{"compound": "SnAg₂Au₃", "space_group": "R32", "system": "cell parameters taken from Au₃In₂Sn", "method": "HSE06", "calculated band-gap energy [eV]": 0.00}
{"compound": "Sn₂PtCdO₆", "space_group": "Cmmm", "system": "uniaxial strain ε = -0.75% along [001]", "method": "HSE06", "remark": "doubtful", "calculated band-gap energy [eV]": 0.20}
{"compound": "InPt₅P", "space_group": "P4/mmm", "system": "cell parameters taken from Pt₅AlP", "method": "PBEsol", "calculated band-gap energy [eV]": 0.00}
{"compound": "ZnPt₃", "space_group": "Fmmm", "method": "LDA (VWN)", "calculated band-gap energy [eV]": 0.00}
{"compound": "ZnCu₂Sc₃", "space_group": "P4/mmm", "system": "uniaxial strain ε = -0.5% along [110]", "method": "HSE06", "calculated band-gap energy [eV]": 0.00}
{"compound": "Ir2PtNi", "space_group": "I-4m2", "system": "+1.5% biaxial strain in the (001) plane, other dimensions held", "method": "HSE06", "calculated band-gap energy [eV]": 0.00}
{"compound": "Y3GaAl2N6", "space_group": "P3m1", "method": "evGW@r2SCAN", "calculated band-gap energy [eV]": 3.17}
{"compound": "magnesium oxide", "system": "uniaxial strain ε = +2% along [001]", "method": "r²SCAN", "calculated band-gap energy [eV]": 5.58, "experiment": "unstrained MgO (Fm-3m): band gap = 8.0 eV (probably optical gap)"}
{"compound": "Mo₃Ta₂HfC₆", "space_group": "P4/mmm", "method": "HISS", "calculated band-gap energy [eV]": 0.00}
{"compound": "Zr₃SSe₅", "space_group": "P3m1", "method": "DSH", "calculated band-gap energy [eV]": 1.15}
{"compound": "post-perovskite MgGeO3", "space_group": "Cmcm", "system": "-1% biaxial strain in the (100) plane", "method": "HSE12", "calculated band-gap energy [eV]": 5.41, "experiment": "unstrained MgGeO3 (Pbca): optical gap = 5.68 eV (polycrystal, 295 K, diffuse reflectance)"}
{"compound": "barium yttrium oxide", "space_group": "Cmcm", "method": "HSE06", "calculated band-gap energy [eV]": 4.43}
{"compound": "CdSbO₂Cl", "space_group": "P2₁/m", "method": "HSE06", "calculated band-gap energy [eV]": 3.49}
{"compound": "HfCu₂BaS₄", "space_group": "I222", "system": "uniaxial strain ε = +1.2% along [100]", "method": "HSE06", "calculated band-gap energy [eV]": 2.33}
{"compound": "GaRuSr₂O₆", "space_group": "Fm3̄m", "method": "HSE06", "remark": "not the ground state", "calculated band-gap energy [eV]": 2.08}
{"compound": "BaSr2BPO3", "space_group": "P63mc", "method": "evGW0@r2SCAN", "calculated band-gap energy [eV]": 3.69}
{"compound": "MoNbN", "space_group": "P4/nmm", "system": "(001) biaxial strain, ε = +1%", "method": "BLYP", "calculated band-gap energy [eV]": 0.00}
{"compound": "ZrPtGa2", "space_group": "Cmcm", "method": "MS0", "calculated band-gap energy [eV]": 0.00}
{"compound": "ordered ZnSn₀.₅Si₀.₅As₂", "space_group": "I4̄2m", "system": "biaxially strained by +1.6% in the (001) plane, cell otherwise fixed", "method": "AK13", "calculated band-gap energy [eV]": 0.62}
{"compound": "ordered ZrPTe₀.₅Se₀.₅", "space_group": "Imm2", "method": "PBEsol", "calculated band-gap energy [eV]": 0.00}
{"compound": "NaMgRhH6", "space_group": "F-43m", "method": "HSE06", "calculated band-gap energy [eV]": 4.01}
{"compound": "V₂HfN", "space_group": "P4/nmm", "method": "HSE12s", "calculated band-gap energy [eV]": 0.00}
{"compound": "In2ScAlAs4", "space_group": "R3m", "method": "CAM-B3LYP", "calculated band-gap energy [eV]": 3.82}
{"compound": "PtRuO₄", "space_group": "Cmmm", "system": "(001) biaxial strain, ε = +1.2%", "method": "HISS", "remark": "doubtful: the run may have ended in a false, metastable or unconverged electronic or spin state", "calculated band-gap energy [eV]": 0.56}
{"compound": "MgCaSrSe₃", "space_group": "C2/c", "method": "CAM-B3LYP", "calculated band-gap energy [eV]": 5.82}
{"compound": "CaSn3Se4", "space_group": "Pm-3m", "method": "PBE0-1/3", "remark": "doubtful: the run may have ended in a false, metastable or unconverged electronic or spin state", "calculated band-gap energy [eV]": 0.88}
{"compound": "Pt₂Os", "space_group": "P3̄m1", "method": "HSE06", "calculated band-gap energy [eV]": 0.00}
{"compound": "InGa3Sb2As2", "space_group": "Pm", "method": "LDA", "calculated band-gap energy [eV]": 0.00}
{"compound": "Ag₂Pt₃Pd₃", "space_group": "P2/m", "method": "HSE06", "calculated band-gap energy [eV]": 0.00}
{"compound": "Sc2Au4Cu2B", "space_group": "I4/mmm", "method": "PBEsol", "calculated band-gap energy [eV]": 0.00}
{"compound": "GaHgCuTe₃", "space_group": "Cm", "method": "vdW-DF-cx", "calculated band-gap energy [eV]": 0.00}
{"compound": "B₇N₅Sb₂", "space_group": "I4̄m2", "method": "HSE06", "calculated band-gap energy [eV]": 0.00}